Simulation summary

FeAu12In3 (space group No. 123) by DFT-PBEsol → electronic DOS in a window of about ±0.4 eV centered on the Fermi energy 0.513 states/eV per atom, spin polarization near EF -36.37 %, largest on-site spin moment 3.134 μB
Re5Si (space group No. 65) by DFT (r2SCAN) → cell volume per atom 14 Å3/atom
rhombohedral LaGaO3 (space group R-3c), at 4.5 GPa by HSE06+BSE → index of refraction n at a wavelength of 589 nm accounting for electron-hole attraction 2.169
Hf2CrMoN2 (space group No. 38) by hybrid DFT (HSE06) (remark: doubtful) → magnetic moment per atom 0.5 μB per atom
LiAuCl2 (space group No. 166) by G0W0+BSE → exciton binding energy (lowest direct state) 1.348 eV, index of refraction n at a wavelength of 589 nm accounting for electron-hole attraction 1.968
SnHg4SeTe4 (space group No. 139) by hybrid DFT (HSE06) → calculated band gap Eg 0.0 eV
Pb2AuCuS2F2 (space group No. 115) by TM (remark: doubtful: it includes the strain energy of another functional's geometry) → formation energy per atom -1.0 eV per atom
Cd4S2SeTe (space group No. 156), -1% uniaxial strain along [0001] by DFT-PBEsol → lowest zone-centre optic mode frequency (negative when imaginary) 24.21 cm-1
C20H20F6O4PS12 (space group No. 2) by r2SCAN+rVV10 → cell volume per atom 12 Å3/atom [expt.: volume = 12.20 Å³/atom (293 K, diffraction)]
C8H6N2O2S4 (space group No. 2), at 2 GPa by r2SCANh → calculated band gap Eg 1.6 eV
Pb2In2O5 (space group No. 71) by SevenNet-l3i5 (machine-learned potential) → cell volume per atom 25 Å3/atom
Bi5SbS4Te5 (space group P3m1) by SG4 (remark: doubtful: it includes the strain energy of another functional's geometry) → formation energy per atom -0.2 eV per atom